Calculated properties

We ran DFT (PBE) on the point defect Al_Si in sinoite (Si2N2O) (1 in 12) and found that its lattice constant a is 9.036 angstrom, its lattice constant b is 5.571 angstrom, its unit-cell edge length c is 4.935 angstrom, its mean dopant–neighbour distance over the 4 closest atoms is 1.827 angstrom and its lattice volume change on a per-atom basis is 2.033 %.
When Mg substituting for In (next to 1 As, 1 P and 2 Sb) in In2Al2SbPAs2 (Pm) (12.5% Mg) is calculated with r2SCAN meta-GGA, the lattice constant a is 6.000 angstrom, the lattice constant b is 4.102 angstrom, the unit-cell edge length c is 8.469 angstrom, the mean dopant–neighbour distance over the 4 closest atoms is 2.672 angstrom and the lattice volume change on a per-atom basis is -0.788 %.
We ran DFT (PBE) on A-La2O3 and found that its lattice constant a is 3.944 angstrom and its unit-cell edge length c is 6.192 angstrom. When it is measured, a = 3.937, c = 6.13 Å (hexagonal).
When the point defect Mo_Nb in TiNbCo4 (F-43m, #216) (1 in 4) is calculated with DFT (PBEsol), the lattice constant a is 6.577 angstrom, the mean dopant–neighbour distance over the 16 closest atoms is 2.737 angstrom and the lattice volume change on a per-atom basis is -0.656 %.
When ScRuGe (P-62m, #189) is calculated with DFT-LDA, the lattice constant a is 6.848 angstrom, the unit-cell edge length c is 3.403 angstrom, the density is 7.881 g/cc, the average distance from each atom to its closest neighbor is 2.557 angstrom and the smallest interatomic separation is 2.432 angstrom. When it is measured, a = 6.948 Å (Guinier powder X-ray diffraction).
We ran DFT (PBEsol) on the point defect Au_Bi in MgBi (P-6m2, #187) (under +1% of biaxial strain in the (0001) plane, 1 in 18) and found that its lattice constant a is 3.683 angstrom, its unit-cell edge length c is 4.521 angstrom, its mean dopant–neighbour distance over the 6 closest atoms is 2.810 angstrom and its lattice volume change on a per-atom basis is -0.796 %.
We ran DFT-LDA on the point defect Si_Ga (site 1 of 3) in GaAlSb2 (P3m1, #156) (16.7% Si) and found that its lattice constant a is 4.326 angstrom, its unit-cell edge length c is 20.98 angstrom, its mean dopant–neighbour distance over the 4 closest atoms is 2.590 angstrom and its lattice volume change on a per-atom basis is 0.214 %.
We ran DFT (PBEsol) on Pb3S2Se (P-3m1, #164) and found that its lattice constant a is 4.215 angstrom, its unit-cell edge length c is 10.32 angstrom, its density is 7.999 g/cc, its average distance from each atom to its closest neighbor is 2.967 angstrom and its smallest interatomic separation is 2.953 angstrom.
When CoB (Pnma) is calculated with DFT-LDA, the lattice constant a is 5.042 angstrom, the lattice constant b is 3.032 angstrom, the unit-cell edge length c is 3.856 angstrom, the density is 7.859 g/cc, the average distance from each atom to its closest neighbor is 1.939 angstrom and the smallest interatomic separation is 1.831 angstrom. Measurements on CoB (Pnma) find a = 5.247, b = 3.045, c = 3.954 Å (Guinier powder XRD, on the paper's own axes) and a density of 7.32 g/cm³ (theoretical density).
We ran DFT (PBE) on the point defect In_Pb in Pb2ZrTiO6 (Pmm2, #25) (1 in 6) and found that its lattice constant a is 4.008 angstrom, its lattice constant b is 7.927 angstrom, its unit-cell edge length c is 4.554 angstrom, its mean dopant–neighbour distance over the 4 closest atoms is 2.322 angstrom and its lattice volume change on a per-atom basis is 0.331 %.
We ran DFT-LDA on In2GaAlO6 (P-6m2, #187) and found that its lattice constant a is 3.259 angstrom and its unit-cell edge length c is 11.85 angstrom.
When the point defect Si_In in InGa3Se4 (P21/m, #11) (1 in 4) is calculated with PBE+D3(BJ), the lattice constant a is 6.640 angstrom, the lattice constant b is 3.816 angstrom, the unit-cell edge length c is 15.99 angstrom, the mean dopant–neighbour distance over the 4 closest atoms is 2.396 angstrom and the lattice volume change on a per-atom basis is -1.550 %.
When CrTiN2 (R-3m, #166) is calculated with r2SCAN meta-GGA, the lattice constant a is 2.993 angstrom and the unit-cell edge length c is 14.20 angstrom.
When Te substituting for As in In2AlP2As (P3m1) (1 in 4) is calculated with r2SCAN meta-GGA, the lattice constant a is 4.149 angstrom, the unit-cell edge length c is 10.23 angstrom, the mean dopant–neighbour distance over the 4 closest atoms is 2.839 angstrom and the lattice volume change on a per-atom basis is 2.675 %.
When the point defect Al_Zn (site 3 of 3) in CdZnSSe (P3m1, #156) (1 in 9) is calculated with DFT (PBEsol), the lattice constant a is 4.031 angstrom, the unit-cell edge length c is 20.25 angstrom, the mean dopant–neighbour distance over the 4 closest atoms is 2.364 angstrom and the lattice volume change on a per-atom basis is 0.835 %.
When the point defect Cu_Pb (site 3 of 3) in Pb6S5Se (P-3m1, #164) (5.56% Cu) is calculated with DFT (PBE), the lattice constant a is 4.231 angstrom, the unit-cell edge length c is 21.10 angstrom, the mean dopant–neighbour distance over the 6 closest atoms is 2.789 angstrom and the lattice volume change on a per-atom basis is -1.113 %.
When HfVO4 (Cmmm, #65) is calculated with DFT (PBE), the lattice constant a is 6.584 angstrom, the lattice constant b is 6.665 angstrom and the unit-cell edge length c is 3.119 angstrom.
We ran DFT (PBEsol) on Al4P2AsSb (Pm, #6) and found that its lattice constant a is 6.976 angstrom, its lattice constant b is 4.024 angstrom, its unit-cell edge length c is 6.987 angstrom, its density is 3.291 g/cc, its average distance from each atom to its closest neighbor is 2.420 angstrom and its average distance d_avg from Al to the 4 nearest atoms is 2.470 angstrom.
When the point defect S_N in HfWCN (P3m1, #156) (25% S) is calculated with DFT (PBEsol), the lattice constant a is 3.014 angstrom, the unit-cell edge length c is 5.898 angstrom, the mean dopant–neighbour distance over the 6 closest atoms is 2.372 angstrom and the lattice volume change on a per-atom basis is 5.471 %.
When MgZn3O4 (Pmm2, #25) is calculated with r2SCAN meta-GGA, the lattice constant a is 3.226 angstrom, the lattice constant b is 6.438 angstrom and the unit-cell edge length c is 4.557 angstrom.
When ScTi3N4 (Cmmm) is calculated with DFT (PBEsol), the lattice constant a is 6.038 angstrom, the lattice constant b is 8.529 angstrom and the unit-cell edge length c is 3.013 angstrom.
When PdSeS (P212121, #19) is calculated with DFT (PBEsol), the lattice constant a is 5.619 angstrom, the lattice constant b is 5.719 angstrom, the unit-cell edge length c is 7.412 angstrom, the density is 6.064 g/cc, the average distance from each atom to its closest neighbor is 2.280 angstrom and the smallest interatomic separation is 2.256 angstrom.
When the point defect Ge_Al (5-fold site) in SrAl4 (I4/mmm, #139) (5% Ge) is calculated with DFT (PBEsol), the lattice constant a is 4.435 angstrom, the unit-cell edge length c is 11.08 angstrom, the mean dopant–neighbour distance over the 5 closest atoms is 2.633 angstrom and the lattice volume change on a per-atom basis is -0.285 %.
When the point defect I_S (site 2 of 3) in wittichenite (Cu3BiS3) (1 in 12) is calculated with DFT (PBE), the lattice constant a is 6.987 angstrom, the lattice constant b is 7.825 angstrom, the unit-cell edge length c is 10.52 angstrom, the mean dopant–neighbour distance over the 4 closest atoms is 2.944 angstrom and the lattice volume change on a per-atom basis is 3.197 %.
We ran DFT (PBEsol) on SnSi4Ge5 (Imm2, #44) and found that its lattice constant a is 4.002 angstrom, its lattice constant b is 4.014 angstrom and its unit-cell edge length c is 28.31 angstrom.
We ran DFT (PBEsol) on La3Al11 (C2/m, #12) and found that its lattice constant a is 13.73 angstrom, its lattice constant b is 10.06 angstrom and its unit-cell edge length c is 4.401 angstrom.
We ran DFT (PBE) on RuNiGe2 (P21, #4) and found that its lattice constant a is 4.755 angstrom, its lattice constant b is 4.831 angstrom, its unit-cell edge length c is 4.811 angstrom, its density is 9.168 g/cc, its average distance from each atom to its closest neighbor is 2.445 angstrom and its β (conventional cell) is 90.14 deg.
When Co substituting for Fe in epsilon-FeSi (P213) (12.5% Co) is calculated with DFT (PBEsol), the lattice constant a is 4.405 angstrom, the mean dopant–neighbour distance over the 13 closest atoms is 2.523 angstrom and the lattice volume change on a per-atom basis is -0.044 %.
We ran PBE+D3(BJ) on the point defect O_Br in Al2Se2ClBr (Pmm2, #25) (under -1.2% of biaxial strain in the (001) plane (on the ordered crystal's own axes), 1 in 4) and found that its lattice constant a is 3.487 angstrom, its lattice constant b is 5.110 angstrom, its unit-cell edge length c is 7.474 angstrom, its mean dopant–neighbour distance over the 2 closest atoms is 1.749 angstrom and its lattice volume change on a per-atom basis is -0.327 %.
We ran DFT (PBE) on CrMnSe2 (P-3m1, #164) (remark: not the ground state) and found that its lattice constant a is 3.801 angstrom, its unit-cell edge length c is 5.902 angstrom, its density is 5.955 g/cc, its average distance from each atom to its closest neighbor is 2.630 angstrom and its smallest interatomic separation is 2.615 angstrom.
We ran r²SCAN+D3(BJ) on PbHgTe2 (P3m1) and found that its lattice constant a is 4.582 angstrom, its unit-cell edge length c is 16.86 angstrom, its density is 7.184 g/cc, its average distance from each atom to its closest neighbor is 2.893 angstrom and its average layer spacing d_avg is 8.427 angstrom.
We ran DFT (PBEsol) on Ta substituting for Hf in HfSnO4 (Cmmm) (under -0.8% of biaxial strain in the (010) plane ({110} on the underlying tetragonal axes), 1 in 4) and found that its lattice constant a is 6.720 angstrom, its lattice constant b is 6.842 angstrom, its unit-cell edge length c is 3.169 angstrom, its mean dopant–neighbour distance over the 6 closest atoms is 2.006 angstrom and its lattice volume change on a per-atom basis is -0.228 %.